* tetragonal Ba2Cd2Sb2O (I4/mmm, tetragonal): r²SCAN density 6.178 g/cm³, mean distance to the nearest neighbour 2.708 Å, lattice constant a 4.897 Å, lattice constant c 17.02 Å, mean distance from the Cd site to its 2 nearest neighbours 2.448 Å
* CaCoRuGe2 (F222), F222 order: r²SCAN density 6.717 g/cm³, mean distance to the nearest neighbour 2.509 Å, lattice constant a 5.781 Å, lattice constant b 10.16 Å, lattice constant c 17.45 Å
* tetragonal SrPd2Si2 (P4/nmm, tetragonal): PET-MAD-S 1.6 (machine-learned potential) lowest optical phonon at the zone centre (negative if imaginary) 65.81 cm⁻¹
* tetragonal Sr2Pd3Sb4 (P-4m2, tetragonal): r²SCAN energy of formation -0.80 eV/atom
* rhombohedral B2AsBi (R3m, rhombohedral), same cell size and shape as B2AsSb: r²SCAN calculated smallest direct gap 0.489 eV
* hexagonal CaNi3Si2 (P6/mmm, hexagonal): r²SCAN volume 13.8 Å³/atom
* monoclinic Ru2MoAl7Co (Cm, monoclinic): r²SCAN calculated band gap 0.00 eV
* tetragonal Al2Te3 (I41md, tetragonal), uniaxially strained by +3.6% along [110]: revPBE0 calculated band gap 3.14 eV; vs experiment: unstrained Al2Te3 (hexagonal, P63mc): band gap 2.3 eV
* tetragonal Y4CGa2 (I4/mmm, tetragonal): AM05 (remark: doubtful: it includes the strain energy of another functional's geometry) energy of formation -0.45 eV/atom
* monoclinic ordered Cs0.5Rb0.25K0.25CdP (C2/m, monoclinic), +2% biaxial strain parallel to (010): GGA-PBEsol energy relative to the unstrained cell 4.196 meV/atom, mean in-plane stress, positive in tension 1.194 GPa
* monoclinic Na5AuCl4 (C2/m, monoclinic): PET-OMAD-S+D3(BJ) (machine-learned potential) energy of formation -1.50 eV/atom
* monoclinic Zr4CoNiGe2Si2 (Cm, monoclinic): r²SCAN energy of formation -0.88 eV/atom
* NbVReMoB4 (Amm2), -0.5% biaxial strain in the (100) plane: rMS-RPBEl density of states within about 0.4 eV of the Fermi level 0.415 states/eV per atom
* triclinic C16H22O8 (P-1, triclinic), P = 2 GPa: GAM hole mass (harmonic mean over directions) 2.283 m_e
* tetragonal Pd4Cu3Ge (I4/mmm, tetragonal), -1.2% biaxial strain parallel to (001): r2SCAN-L density of states within about 0.2 eV of the Fermi level 0.351 states/eV per atom
* orthorhombic Zr3Fe2Cu (Cmmm, orthorhombic), +2% biaxial strain parallel to (001): EAM (force field) energy relative to the unstrained cell 5.000 meV/atom, mean in-plane stress, positive in tension 2.485 GPa
* orthorhombic Zr2In (Cmcm, orthorhombic): GGA-PBEsol volume 21.7 Å³/atom
* cubic Cu3PS4 (P-43m, cubic): GGA-PBEsol (remark: without LO-TO splitting) top optical phonon 431 cm-1; vs experiment: Cu3PS4 (Pmn21): highest zone-centre phonon 539 cm⁻¹ (298 K, A' mode, IR and Raman)
* cubic NiHgC6N6 (Fm-3m, cubic): MACE-MPA-0 (machine-learned potential) volume 22.1 Å³/atom
* orthorhombic PtSn4 (Ccce, orthorhombic): HSE12 calculated band gap 0.00 eV; vs experiment: band gap 0 eV (orthorhombic PtSn4 type, metallic, no gap)
* rhombohedral IrCu6 (R-3m, rhombohedral): BEEF-vdW density of states within about 0.2 eV of the Fermi level 0.405 states/eV per atom
* rhombohedral PN9 (R-3, rhombohedral): r2SCAN+D3(BJ) volume 14.8 Å³/atom
* orthorhombic CH4N2S (P21212, orthorhombic): HSE12s+SOC calculated smallest direct gap 4.812 eV
* tetragonal Mg5PdIn2 (I4/mmm, tetragonal), +1% biaxial strain parallel to (001): CHGNet 0.3.0 (machine-learned potential) volume 20.5 Å³/atom
* orthorhombic MoO3 (Cmcm, orthorhombic): r2SCAN+rVV10 lattice constant a 3.749 Å, lattice constant b 13.96 Å, lattice constant c 3.733 Å, density 4.893 g/cm³, mean distance to the nearest neighbour 1.793 Å, shortest distance from Mo to its first shell of neighbours 1.669 Å; vs experiment: MoO3 (orthorhombic, Pnma): density 4.69 g/cm³
* triclinic ordered AgZnAl0.5Ga0.5Te3 (P1, triclinic): PET-OMAD-S+D3(BJ) (machine-learned potential) shear modulus (Hill average) 18.82 GPa, Young's modulus (Hill average) 50.54 GPa, Poisson's ratio (Hill average) 0.342, longitudinal speed of sound in a polycrystal 3.645 km/s, transverse speed of sound in a polycrystal 1.785 km/s, elastic Debye temperature 195.8 K
* hcp Ar: HSE06+D3 calculated smallest direct gap 10.20 eV, energy relative to the fcc structure -0.13 meV/atom; vs experiment: Ar (Fm-3m): band gap 14.2 eV (exciton series limit in absorption and reflection)
* triclinic ordered OsSbTe0.5S0.5 (P-1, triclinic): GGA-PBEsol mean electron mass 0.49 m_e
* orthorhombic ordered Ag2Cd0.5Hg0.5Br4 (Amm2, orthorhombic): optB88-vdW energy of formation -0.75 eV/atom
* monoclinic ordered Li3Sr2Ta0.5Nb0.5N4 (C2, monoclinic): r²SCAN mean electron mass 0.64 m_e
* trigonal HgMnTe2 (P3m1, trigonal): GGA-PBEsol (remark: not the ground state) density 6.571 g/cm³, mean distance to the nearest neighbour 2.721 Å, lattice constant a 4.518 Å, lattice constant c 7.300 Å, mean distance from the Mn site to its 4 nearest neighbours 2.705 Å
* PtCd2Ag2 (Cm): LDA (remark: doubtful: it includes the strain energy of another functional's geometry) energy of formation -0.12 eV/atom